First-principles data

alpha-Zr(10-10) surface (P63/mmc, no. 194), 8.3 Å thick layer | RPBE | density of states within about 0.2 eV of the Fermi level 1.678 states/eV per atom
β-brass (CuZn) (Pm-3m, no. 221), (110)-oriented surface, 6.2 Å thick layer | DFT (PBEsol) | mean distance to the nearest neighbour 2.497 Å | distance between the film's outermost nuclei 4.305 Å | shortest distance between two atoms 2.474 Å
CsRbLu2Se4(010) surface (C2/m, no. 12), 6.3 Å thick layer | DFT (PBE) | electron affinity 2.44 eV
Li3Sb(11-20) surface (P63/mmc, no. 194), 9.1 Å thick layer | PBE+D3 (remark: doubtful: it includes the strain energy of another functional's geometry) | surface energy 0.75 J/m2
3R graphite (C), 2D sheet, 5L | HSE06 hybrid DFT | computed band gap 0.00 eV; vs experimental value: C (graphene): band gap = 0.5 eV (monolayer, film, epitaxial layer periodically bonded to SiC substrate, grown at 1360 C; not free-standing graphene, angle-resolved photoemission)
SnSi2 (P3m1, no. 156) | PW91 | computed band gap 0.00 eV
PdNiGe2 (Pmn21), (100) surface, 7.0 Å film | r2SCAN meta-GGA | surface energy 1.36 J/m2
Zr6CN5 (Cmmm, no. 65), O_N center (site 3 of 3), doped with 20% oxygen | r2SCAN+rVV10 | density of states within about 0.4 eV of the Fermi level 0.335 states/eV per atom
Ba3MgNb2O9 (P-3m1), neutral O vacancy (next to 1 Mg and 1 Nb), 30-atom cell, from the pure elements | r2SCAN meta-GGA | formation energy 6.68 eV
CsInI2(10-10) surface (P-3m1, no. 164), 4.5 Å thick layer | DFT (PBE) | surface energy 0.10 J/m2
TiVMnFe (P4mm, no. 99) | DFT (PBE) | density of states within about 0.4 eV of the Fermi level 0.491 states/eV per atom
rhombohedral Bi2Se3 (R-3m), sheet, 2 layers | PBE+D3(BJ) | computed smallest direct gap 0.520 eV; vs experimental value: Bi2Se3 (tetradymite-type, 6 quintuple layers, R-3m): optical gap = 0.5 eV (few layers, film, 6 layers, optical absorption)